| Formula | Space group | System | Functional | Remark | E_vac − E_VBM [eV] | experiment |
|---|---|---|---|---|---|---|
| IrSb2(010) surface | P21/c, monoclinic | 6.6 Å film | TPSS | - | 4.6 | - |
| lithium hexahydridoplatinate(IV) (Li2PtH6) | Fm-3m, cubic | (111) facet, 3.8 Å film | HSE06 | - | 6.9 | - |
| PbGeTeO6 | P312 | (11-20) surface, 10.2 Å film | LDA | - | 7.5 | - |
| Ra2TeH2 | - | slab cut parallel to the (101) plane, about 8 Å thick (on the ordered crystal's own axes), with F for the outermost H | HSE06 | - | 2.9 | - |
| ScInZnSe3(010) surface | P21/m, monoclinic | 7.8 Å film | r2SCAN | - | 5.1 | - |
| AlGeO3(11-20) surface | P-31m, trigonal | 7.3 Å film | PBEsol | - | 7.3 | - |
| Sr2ZrO4(010) surface | Pbam, orthorhombic | 10.2 Å film | mTASK | - | 4.0 | - |
| ordered W0.5Mo0.5S0.5Te1.5 | P21/m, monoclinic | atomically thin sheet, 1 layer | mTASK | doubtful | 5.0 | - |
| copper monoiodide (CuI) | - | atomically thin sheet | r2SCAN | - | 4.9 | - |
| CdHgZnTe3 | P3m1 | (11-20) surface, 9.0 Å film | HSE06@PBE | - | 5.6 | - |
| barium zinc oxide (BaZnO2) | Pna21, orthorhombic | (100) facet, 12.6 Å film | LDA | - | 3.2 | - |
| RhAsTe | - | slab cut parallel to the (001) plane, about 12 Å thick, with Sb for the outermost As | PBEsol | - | 4.8 | - |
| rubidium(I) oxide (Rb2O) | - | slab cut parallel to the (10-10) plane, about 14 Å thick, with K for the outermost Rb | r2SCAN | - | 1.7 | - |
| chromium selenide bromide (CrSeBr) | - | sulfur incorporated on the selenium sublattice in a sheet, 1 in 12 | r2SCAN | - | 6.4 | - |
| ordered Ge0.25Si0.75(100) surface | P-4m2, tetragonal | 9.7 Å film, hydrogen-capped | PBEsol | - | 4.6 | - |
| ZrS2 | P21/m | (100) surface, 19.2 Å film | PBEsol | - | 6.0 | ZrS2 (P-3m1): ionisation energy = 6.9 eV (single crystal, (001) face, photoemission threshold) |